First-principles data

rock salt-type GaN:Yb (33.3% of cations) (stress-free, one quasi-random Ga32Yb16N48 cell) was studied in DFT-LDA (remark: not checked against measurements), where its a-axis lattice parameter equals 4.445 Å.
Within r2SCAN+rVV10, rock salt-type Al₀.₇₅Sc₀.₂₅N:B (12.5% of cations) (stress-free, one quasi-random Al30Sc12B6N48 cell) (remark: not checked against measurements) is found to have an a-axis lattice parameter of 4.189 Å.
hcp Mg (No. 194) was studied in r2SCAN meta-GGA, where its a-axis length equals 3.1799 Å and its c lattice constant equals 5.1563 Å. In experiments on it, a = 3.21, c = 5.21 Å (cph).
Within DFT (PBEsol), layered hexagonal GaN (layers constrained to be planar) doped with 6.25% Mg on the cation sublattice and charge-compensated by 2.08% vacancies on the N sublattice (stress-free, one quasi-random Ga45Mg3N47 cell) (remark: not checked against measurements) is found to have an a-axis lattice parameter of 3.339 Å and a c-axis lattice constant of 4.645 Å.
(La, Al) co-substituted perovskite SrTiO₃ (4 La on Sr sites and 4 Al on Ti sites per 8 formula units) (one quasi-random cell, stress-free, space group Cc, pseudocubic axes a ≤ b ≤ c) was studied in DFT-LDA (remark: not checked against measurements), where its cell length a equals 3.786 Å, its lattice constant b equals 3.812 Å, its c lattice parameter equals 3.812 Å, its V/f.u. equals 55.01 Å3, its mean octahedron–anion–octahedron bond angle equals 168.4 degrees and its maximum deviation of the cell angles from 90° equals 0.3 degrees.
Within DFT-LDA, Sc-doped polar orthorhombic HfO₂ (Pca2₁) with Sc on 18.8% of cation sites and charge-compensating vacancies on 4.69% of O sites (stress-free, one quasi-random Hf26Sc6O61 cell) (remark: not checked against measurements; the polar phase is strongly distorted; a more distorted form of the stress-free polar phase is lower) is found to have an a-axis lattice parameter of 5.099 Å, a b of 4.993 Å and a c-axis lattice constant of 5.013 Å.
Within DFT (PBEsol), wurtzite GaN with Y on 16.7% of the cation sites ((0001) film at 0% biaxial strain, one quasi-random Ga40Y8N48 cell) (remark: not checked against measurements) is found to have an a-axis lattice parameter of 3.287 Å and a c-axis lattice constant of 5.250 Å.
Within DFT (PBEsol), LiPdH (No. 123) is found to have an a-axis length of 2.755 Å and a c lattice constant of 3.932 Å.
Within DFT-LDA, wurtzite AlN alloyed with Li and Si at 8.33% and 16.7% of the cation sites, respectively (stress-free, one quasi-random Al36Si8Li4N48 cell) (remark: not checked against measurements) is found to have an a-axis lattice parameter of 3.067 Å and a c-axis lattice constant of 4.918 Å.
TiO₂ in the anatase structure with Ti-site substitution of 4 Hf per 8 f.u. (one quasi-random cell, stress-free, space group P21, the ideal anatase cell's axes a ≤ b) was studied in DFT-LDA (remark: not checked against measurements), where its cell length a equals 3.848 Å, its lattice constant b equals 3.848 Å, its c lattice parameter equals 10.009 Å, its V/f.u. equals 37.05 Å3 and its maximum deviation of the cell angles from 90° equals 0.2 degrees.
Sc-doped polar orthorhombic ZrO₂ (Pca2₁) with Sc on 12.5% of cation sites and charge-compensating vacancies on 3.12% of O sites (stress-free, one quasi-random Zr28Sc4O62 cell) was studied in DFT-LDA (remark: not checked against measurements; the polar phase is strongly distorted), where its a-axis lattice parameter equals 5.148 Å, its b equals 5.025 Å and its c-axis lattice constant equals 5.049 Å.
C15 YNi₂ was studied in r2SCAN meta-GGA, where its a-axis length equals 7.122 Å. As measured, it has a = 7.154 Å (diffraction).